DFT results

Compound & Symmetry & Case & Theory & Remark & Result & experimental value \\
\hline
Al$_{2}$SbAs & R-3m, no. 166 & - & r2SCAN+D4 & doubtful: the gap is so narrow that the bands may be inverted & electron effective mass 0.20 m_e & - \\
SrAs$_{2}$Se$_{3}$S & P1, no. 1 & P1 site ordering, fraction of unlike pairs = 36% & HSE & - & theoretical E$_{g}$ 1.8 eV & - \\
wolframite-type nickel molybdate & - & (001) biaxial strain, ε = -1% & SevenNet-l3i5 (machine-learned potential) & - & volume per atom 11 Å³ per atom & - \\
Pb$_{4}$SnSe$_{5}$ & R-3m, no. 166 & at 3 gigapascals & PET-OMAD-S (machine-learned potential) & - & volume per atom 27 Å³ per atom & - \\
Co3IrNi2 & P2/m & - & DFT-LDA & - & DOS near E$_{F}$ (about ±0.2 eV) 1.334 states/eV per atom; spin polarization near the Fermi level -46.97 %; maximum spin magnetic moment on a single atom 1.570 Bohr magnetons & - \\
SrMnSi & P4/nmm, no. 129 & - & GGA-PBEsol & - & DOS near E$_{F}$ (about ±0.2 eV) 0.699 states/eV per atom; spin polarization near the Fermi level -20.55 %; Hill shear modulus 24.30 GPa; aggregate Young's modulus Y (VRH) 58.86 GPa; elastic stiffness c11 84.91 GPa; elastic stiffness c12 30.15 GPa & - \\
Sn2GeTeSe3 & P1 & P1 order with 42% unlike pairs & GGA-PBEsol & - & E$_{f}$ -0.3 eV per atom & - \\
niobium nitride (NbN) & Cmcm, no. 63 & - & MACE-MPA-0 (machine-learned potential) & - & volume per atom 11 Å³ per atom & NbN (Fm-3m): volume = 10.47 Å³/atom (diffraction) \\